r²SCAN+U predicts that LaU2O7 (space group P21/m) has an E_above_hull of 49 meV per atom and a mass density of 8.87 g/cc.
r2SCAN meta-GGA predicts that Ti2NiB2 (space group Cmmm, #65) has a ħω_p of 4.10 eV, a Fermi velocity v_F (rms) of 3.55 ×10⁵ m/s, a ρλ of 11.0 ×10⁻¹⁶ Ω m², a minimum plasma energy ħω_p of 2.64 eV, a Drude plasma energy (maximum over directions) of 4.90 eV and a best-axis ρλ of 8.01 ×10⁻¹⁶ Ω m².
r²SCAN+rVV10 shifted to the HSE06 gap gives C10H20O2 (space group P2_1, #4) a refractive index along the a axis at 589 nm of 1.58, a n_b(589 nm) of 1.59 and a refractive index at 589 nm normal to the ab plane of 1.60.
r2SCAN meta-GGA predicts that Bi2RuO6 (space group C2/m, #12) has a B_0 of 114 GPa.
r2SCAN meta-GGA predicts that Cu2ZnAsS4 (space group I-42m) has a reflectance at a wavelength of 450 nm of 30 %, a reflectance at a wavelength of 550 nm of 28 %, a reflectance at a wavelength of 633 nm of 30 % and a reflectance at a wavelength of 650 nm of 29 %.
r2SCAN meta-GGA predicts that Sr2RhAl2 (space group R-3m, #166) has an EFG tensor eigenvalue V_zz for Al of 3.93 ×10²¹ V/m², an EFG asymmetry parameter η at the Al site of 0.00, an Al quadrupolar coupling constant C_Q (absolute value) of 13.9 MHz and an Al NQR frequency ν_NQR (highest line) of 4.18 MHz.
HSE06 hybrid DFT gives LaYBr6 (space group C2/m, #12) a calculated E_g^dir of 4.63 eV and a calculated band gap with SOC of 4.41 eV.
r²SCAN + spin-orbit coupling gives Rh2VGe (space group Cmcm) a magnetocrystalline anisotropy K of 0.53 MJ/m³ and a magnetic anisotropy energy (MAE) of 0.18 meV per magnetic atom.
r2SCAN meta-GGA predicts that wurtzite ZnSe (space group P63mc) has a B_0 of 65 GPa. As measured, ZnSe (zincblende, F-43m) has a bulk modulus of 62 GPa (ultrasonic).
r2SCAN meta-GGA predicts that SrCuZn3 (space group Cmcm) has an interband part of Im ε(ω) at a photon energy of 0.5 eV of 75, an interband part of Im ε(ω) at a photon energy of 0.75 eV of 47, an interband part of Im ε(ω) at a photon energy of 1 eV of 39, an interband part of Im ε(ω) at a photon energy of 1.25 eV of 35, an interband part of Im ε(ω) at a photon energy of 1.5 eV of 28 and an interband part of Im ε(ω) at a photon energy of 2 eV of 14.
r²SCAN+U gives AcRhPuO6 (space group P312) a valence band edge splitting ΔE_v between spin channels of 0.30 eV and a CBM offset between the two spin channels of 0.91 eV.
r²SCAN+U gives V5F11 (space group P21/c) a magnetic moment of 0.00 Bohr magnetons per atom.
r2SCAN meta-GGA gives Mg8PtAg2 (space group C2/m, #12) an average volume of magnesium atoms by Bader partitioning of 7.8 Å3, an average volume of platinum atoms by Bader partitioning of 55.7 Å3 and an average volume of silver atoms by Bader partitioning of 48.4 Å3.
HSE06 hybrid DFT predicts that Sr2CaTeO6 (space group R-3, #148) has a calculated E_g^dir of 5.58 eV, a calculated band gap with SOC of 5.39 eV and a calculated lowest direct bandgap including spin-orbit interaction of 5.58 eV. As measured, Sr2CaTeO6 (monoclinic double perovskite, P21/c) has a band gap of 3.75 eV (ceramic, UV-vis diffuse reflectance).
r²SCAN+U+rVV10 gives Tl6Fe3Cl14 (space group P1, #1) a total spin mag. moment incl. SO coupling of 4.00 μB per formula unit.
r2SCAN meta-GGA gives Mn2Fe2IrPtAl2 (space group P-4m2, #115) a shear modulus μ of 66.6 GPa, a modulus of elasticity of 176 GPa, a Poisson's ratio (μ) of 0.32, a mass density of 10.2 g/cc, a bulk modulus B of 160 GPa and a universal anisotropic index of 2.6.